[r²SCAN] Co₅Fe in #164: volume = 11.1 Å³ per atom
[r²SCAN] Mg2GaAl2 in Cmmm: volume = 18.4 Å³ per atom
[r²SCAN] CoHf₂Zr in #123: volume = 19.2 Å³ per atom
[r²SCAN] Ni₂SbSn₂ in #11: volume = 18.8 Å³ per atom
[r²SCAN] CaMg₆Y₅ in #71: volume = 28.3 Å³ per atom
[r²SCAN] AlZn in #166: volume = 15.3 Å³ per atom
[r2SCAN+U] CrO₆PaRa₂ in #225: volume = 15.1 Å³ per atom
[r²SCAN] Ba₄O₁₂PtRe₂ in #12: volume = 14.7 Å³ per atom
[r²SCAN] Cu₂GdSi₂ in #139: volume = 15.8 Å³ per atom [measured: volume 15.37 Å³/atom (diffraction)]
[r2SCAN+rVV10] AlCs₂MnS₄ in #70: volume = 29.8 Å³ per atom
[r²SCAN] Ga₁₂Lu₄Ni in #229: volume = 17.4 Å³ per atom
[r²SCAN] Ag₂Ba₄Sr in #11: volume = 48.1 Å³ per atom
[r²SCAN] AcTcPO in P4/nmm: volume = 19.1 Å³ per atom
[r²SCAN] Al3O3(PO4) in R3m: volume = 10.1 Å³ per atom
[r2SCAN+U+rVV10] CuMoO₆Te in #113: volume = 12.8 Å³ per atom
[r²SCAN] Gd₄N₂SSe₂ in #12: volume = 22.9 Å³ per atom
[r²SCAN] Cr₂CuO₈Sr in #2: volume = 12.4 Å³ per atom
[r²SCAN] K₃LiS₈Zr₃ in #166: volume = 24.3 Å³ per atom
[r²SCAN] Au₈InMn₂ in #12: volume = 17.5 Å³ per atom
[r²SCAN] AlAu₃Mg in #47: volume = 18.1 Å³ per atom
[r2SCAN+rVV10] K4ZnBi2 in C2221: volume = 39.8 Å³ per atom [measured: volume 40.82 Å³/atom (293 K, diffraction)]
[r²SCAN] AlMoNb₂ in #123: volume = 16.8 Å³ per atom
[r²SCAN] stannite copper cobalt tin selenide: volume = 22.6 Å³ per atom [measured: volume 22.72 Å³/atom (diffraction)]
[r2SCAN+U] BaLa4Cr4TiO15 in Cmmm: volume = 11.9 Å³ per atom